Calculated properties

Task: estimate the PET-MAD-S 1.6 (machine-learned potential) result for BaAlInSe$_{2}$Te$_{2}$ (Ama2).
Answer: volume 34.3 Å³/atom

Q: What does DFT (r2SCAN) give for Y2AuZn (Pm)?
A: The volume is 23.5 Å³/atom.

Task: estimate the MS-B86bl result for Ca$_{2}$RhNiGe$_{2}$ (P$\bar{4}$m2) (remark: doubtful: it relaxed to a cell whose proportions differ from the given one's by over 8%).
Answer: volume 20.2 Å³/atom

Task: estimate the hybrid DFT (HSE06) result for AgRhSe2 (R-3m).
Answer: volume 19.5 Å³/atom

Task: estimate the optB88-vdW result for Y$_{2}$H$_{2}$SeS$_{3}$ (Pm) (uniaxial strain ∥ [010]: +1.5%).
Answer: volume 21.9 Å³/atom

Task: estimate the DFT (r2SCAN) result for ScPtAs (F$\bar{4}$3m).
Answer: volume 19.3 Å³/atom

Task: estimate the DFT-PBEsol result for NiAs-type ScTe.
Answer: volume 24.6 Å³/atom

Task: estimate the DFT (r2SCAN) result for HfZrCo$_{4}$ (F$\bar{4}$3m).
Answer: volume 13.2 Å³/atom

Task: estimate the DFT (r2SCAN) result for AgPt$_{7}$Ge$_{2}$ (Cm).
Answer: volume 16.3 Å³/atom

Task: estimate the vdW-DF-cx result for SrCaNI (P-3m1).
Answer: volume 24.2 Å³/atom

Task: estimate the DFT (r2SCAN) result for LiSi$_{2}$P$_{3}$ (Imm2).
Answer: volume 19.0 Å³/atom

Q: What does Stillinger-Weber (force field) give for 4H-ZnS (P6$_{3}$mc) (uniaxial strain ∥ [11$\bar{2}$0]: -1%)?
A: The volume is 19.7 Å³/atom.
In the lab, unstrained ZnS (4-layer polytype, P63mc) shows a volume of 19.81 Å³/atom (diffraction).

Task: estimate the r2SCAN0 result for cubic antiperovskite Ca$_{3}$SnO ((110) in-plane biaxial strain of +2.25%).
Answer: volume 23.1 Å³/atom
As measured, unstrained Ca3SnO (Pm-3m) has a volume of 22.59 Å³/atom (diffraction).

Task: estimate the DFT-PBEsol result for Sc$_{2}$SSe$_{2}$ (Immm).
Answer: volume 22.2 Å³/atom

Task: estimate the HISS result for Ta$_{2}$Mo$_{5}$ (I4/mmm).
Answer: volume 16.0 Å³/atom

Task: estimate the DFT-PBEsol result for Ba$_{3}$CaFe$_{2}$O$_{9}$ (P$\bar{3}$m1).
Answer: volume 12.8 Å³/atom

Task: estimate the DFT-PBEsol result for CrCu$_{3}$ (Pm$\bar{3}$m).
Answer: volume 12.2 Å³/atom

Q: What does MS-PBEl give for SrAuP (P$\bar{6}$m2)?
A: The volume is 23.6 Å³/atom.

Q: What does PET-MAD-S 1.6 (machine-learned potential) give for AgAuZnGeTe$_{4}$ (I$\bar{4}$)?
A: The volume is 30.3 Å³/atom.

Q: What does DFT (r2SCAN) give for Sr$_{2}$Zn$_{2}$Sb$_{2}$O (P6$_{3}$/mmc)?
A: The volume is 24.2 Å³/atom.

Task: estimate the hybrid DFT (HSE06) result for Ac$_{2}$YTl$_{3}$Te$_{6}$ (C2/m).
Answer: volume 38.8 Å³/atom

Q: What does DFT-PBEsol give for RbTlS5 (Cm)?
A: The volume is 26.9 Å³/atom.

Q: What does MACE-MPA-0 (machine-learned potential) give for AgHg2GaTe4 (I-42m)?
A: The volume is 34.6 Å³/atom.

Task: estimate the r2SCAN+rVV10 result for RhNiCuAl$_{3}$ (Amm2).
Answer: volume 13.0 Å³/atom

Q: What does AM05 give for YCoAl$_{2}$ (Cmcm) (uniaxial strain ∥ [100]: +1.5%)?
A: The volume is 17.2 Å³/atom.

Task: estimate the DFT (r2SCAN) result for ZrCo$_{4}$Cu (F$\bar{4}$3m) (remark: doubtful).
Answer: volume 12.7 Å³/atom

Q: What does hybrid DFT (HSE06) give for Ba$_{2}$HgTe$_{2}$F$_{2}$ (P$\bar{4}$m2)?
A: The volume is 28.5 Å³/atom.

Task: estimate the DFT (r2SCAN) result for Cd2AsI (I-42d) (at 1 GPa).
Answer: volume 33.1 Å³/atom

Task: estimate the DFT (r2SCAN) result for β-HfMo$_{2}$O$_{8}$ (C2/c).
Answer: volume 12.9 Å³/atom

Q: What does DFT (r2SCAN) give for BaCaAg2As2 (C2/m)?
A: The volume is 24.9 Å³/atom.

Q: What does HSE06+D3 give for ZnAt$_{2}$ (C2/c)?
A: The volume is 43.4 Å³/atom.

Q: What does SevenNet-0+D3(BJ) (machine-learned potential) give for Ag$_{2}$Zn$_{2}$In$_{2}$Se$_{3}$S$_{3}$ (P1)?
A: The volume is 24.2 Å³/atom.